DFT results

formula & symmetry & case & experiment & method & equilibrium volume V0 (GGA-PBE) [Å3/atom] & formation energy (DFT-PBE) [eV/atom] \\
\hline
monocalcium aluminate & P21/m, monoclinic & compare: structure & CaAl2O4 (P21/c): volume 12.73 Å³/atom (diffraction), formation enthalpy -2327 kJ/mol, or -3.445 eV/atom (298 K) & GGA-PBE & 11.08 & -3.013 \\
BeUO4 & Cmcm & compare: mixture & - & GGA-PBE & 12.80 & -2.861 \\